DFT results

ZrSn2S2Se4 [C2/m]
functional: r²SCAN+rVV10
V/N: 25.3 Å3/atom

trigonal Sr₃Ti₂SnO₉ [P3̄m1], uniaxially strained by -2.4% along [112̄0]
functional: DFT-r2SCAN
V/N: 12.3 Å3/atom

rhombohedral Al₃B₂P₃As₂ [R3m], (0001)-plane biaxial strain: -0.75%
functional: DFT-r2SCAN
V/N: 17.6 Å3/atom

orthorhombic La₄Cu₃Ge [Pmm2], (001)-plane biaxial strain: +0.8%
functional: HISS
V/N: 26.4 Å3/atom

orthorhombic BaSrNi₂Si₂ [Imma]
functional: MACE-MPA-0 (machine-learned potential)
remark: doubtful: it relaxed to a cell whose proportions differ from the given one's by over 8%
V/N: 25.5 Å3/atom

PdTeSe4 [P2/m]
functional: DFT-r2SCAN
V/N: 24.0 Å3/atom

tetragonal Sb₂CrO₂S₃ [I4/mmm]
functional: BEEF-vdW
V/N: 16.6 Å3/atom

triclinic I₈BrCl₃ [P1], (100)-plane biaxial strain: -2.25%
functional: HSE06+D3(BJ)
V/N: 37.3 Å3/atom

trigonal Ti₃Pt₃Sn₂Si [P3m1]
functional: PET-OMat-S (machine-learned potential)
V/N: 19.1 Å3/atom

NaBaBi [F-43m]
functional: DFT-r2SCAN
V/N: 43.2 Å3/atom
expt.: NaBaBi (P-62m): volume = 36.16 Å³/atom (diffraction)

Al2In2PAsSb2 [Cm]
functional: DFT-PBEsol
V/N: 27.7 Å3/atom

monoclinic Cs₂RbIr₃S₆ [Cm]
functional: TM
V/N: 21.8 Å3/atom

orthorhombic aluminum monotelluride (AlTe) [Fmm2]
functional: r²SCAN+D3(BJ)
V/N: 31.7 Å3/atom

tetragonal NbCuRhAl [P4mm]
functional: OFR2
V/N: 14.0 Å3/atom

orthorhombic MgZnTh₂N₄ [Pmm2]
functional: MACE-MPA-0 (machine-learned potential)
V/N: 15.8 Å3/atom

Rb2LiBi [Cmcm]
functional: DFT (LDA)
V/N: 37.6 Å3/atom

CaSn2Sb [P4/mmm]
functional: SOGGA
V/N: 25.7 Å3/atom

orthorhombic AgAl₃ [Pmmm]
functional: PET-OMat-S (machine-learned potential)
V/N: 16.8 Å3/atom

trigonal Ga₂SbAs [P3m1], superlattice, 3/3 stacking
functional: DFT-PBEsol
V/N: 25.6 Å3/atom

orthorhombic MgYNO [Pmc2₁]
functional: DFT-r2SCAN
V/N: 14.4 Å3/atom

trigonal YGa₄AlAs₆ [P3m1]
functional: r²SCAN+D3(BJ)
V/N: 24.1 Å3/atom

tetragonal RbCuC₂ [P4₂/mmc]
functional: PET-OMat-S (machine-learned potential)
V/N: 25.7 Å3/atom
expt.: volume = 25.13 Å³/atom (diffraction)

Ga2Al5P4Bi3 [R3m]
functional: PET-MAD-S 1.6 (machine-learned potential)
V/N: 25.0 Å3/atom

Al2NP [R3m], at 2.5 GPa
functional: vdW-DF2
V/N: 15.5 Å3/atom

Zr2AuAg [I4/mmm]
functional: HSE12
V/N: 19.6 Å3/atom

rhombohedral Si₅C₂Ge₃ [R3m]
functional: DFT-HSE06
V/N: 16.5 Å3/atom

monoclinic Sc₃HfZr₂P₆ [C2/m]
functional: DFT-r2SCAN
V/N: 18.5 Å3/atom

InAlTe3 [R3c]
functional: DFT-r2SCAN
V/N: 29.7 Å3/atom

monoclinic InGaBAlP₄ [Pm], uniaxially strained by -1.2% along [001]
functional: DFT-HSE06
V/N: 19.1 Å3/atom

trigonal MgBe₂As₂ [P3̄m1]
functional: DFT-HSE06
V/N: 15.8 Å3/atom

hexagonal TaSnSe₂ [P6̄m2], uniaxially strained by -1.5% along [11̄00]
functional: DFT-HSE06
V/N: 23.1 Å3/atom

orthorhombic dicalcium cuprate (Ca₂CuO₃) [Immm], (100)-plane biaxial strain: -1%
functional: CHGNet 0.3.0 (machine-learned potential)
V/N: 12.6 Å3/atom
expt.: unstrained Ca2CuO3 (Immm): volume = 12.56 Å³/atom (diffraction)